intermetallic PtNi2In4 in R-3m, No. 166
functional: GGA-PBEsol
volume: 18.9 Å³ per atom

niobium titanium oxide Nb2TiO6 in C2/c, No. 15
functional: GGA-PBEsol
formation energy: -2.80 eV per atom

potassium manganese vanadium fluoride KMnVF6 in P312, No. 149, ε_biax = -2% in the (0001) plane
functional: HLE16
largest spin moment on one atom: 4.729 μB

niobium oxide Nb4O5 in P4_2/nmc, No. 137, ε_biax = -1.2% in the (100) plane
functional: vdW-DF-cx
density of states within about 0.4 eV of the Fermi level: 0.299 states/eV per atom

platinum gold antimonide PtAuSb2 in P-3m1, No. 164
functional: GGA-PBEsol
formation energy: -0.26 eV per atom

intermetallic EuMg5Ga2 in Immm, No. 71
functional: GGA-PBEsol
density: 3.776 g/cm³
mean distance to the nearest neighbour: 2.776 Å
lattice constant a: 4.332 Å
lattice constant b: 8.210 Å
lattice constant c: 10.21 Å
mean distance from the Eu site to its 4 nearest neighbours: 3.195 Å

silver bismuth oxide Ag3BiO4 in Aem2, No. 39
functional: HSE06
remark: doubtful
calculated band gap: 0.34 eV

La5Ag4Cd in P4/mmm, +2% biaxial strain in the (001) plane
functional: r²SCAN
strain normal to the (001) plane: -2.503 %

Ca4N2ClI in R-3m, No. 166
functional: r²SCAN
calculated smallest direct gap: 2.756 eV

Co2MgSi in Fm-3m
functional: LDA
volume: 10.8 Å³ per atom

intermetallic TiTaMo4 in Cmmm, No. 65
functional: PET-OMat-S (machine-learned potential)
lowest optical phonon at the zone centre (negative if imaginary): 147.4 cm⁻¹

PdCsO6Br in P312, No. 149, (11-20) biaxial strain, ε∥ = +2.25%, ε⊥ = 0
functional: GGA-PBEsol
energy relative to the unstrained cell: 5.806 meV/atom
mean in-plane stress, positive in tension: 2.541 GPa

SnPb7Se4Te4 in Pm, -1.6% biaxial strain in the (010) plane
functional: rev-vdW-DF2
energy relative to the unstrained cell: 4.553 meV/atom
mean in-plane stress, positive in tension: -1.465 GPa

Zn4Sn3SiP8 in C2
functional: HSE06
shortest distance from Sn to its first shell of neighbours: 2.483 Å
longest distance from Sn to its first shell of neighbours: 2.528 Å

sodium tungsten oxide Na4WO5 in I4, No. 79
functional: r²SCAN
elastic constant C33: 54.19 GPa
elastic constant C44: 44.23 GPa
Poisson's ratio (Hill average): 0.231
longitudinal speed of sound in a polycrystal: 4.445 km/s
transverse speed of sound in a polycrystal: 2.628 km/s
elastic Debye temperature: 374.3 K

C12H8AgN5O3 in C2, at 4 GPa
functional: r2SCAN+D3(BJ)
volume: 9.1 Å³ per atom
expt.: C12H8AgN5O3 (C2) at ambient pressure: volume = 11.46 Å³/atom (293 K, diffraction)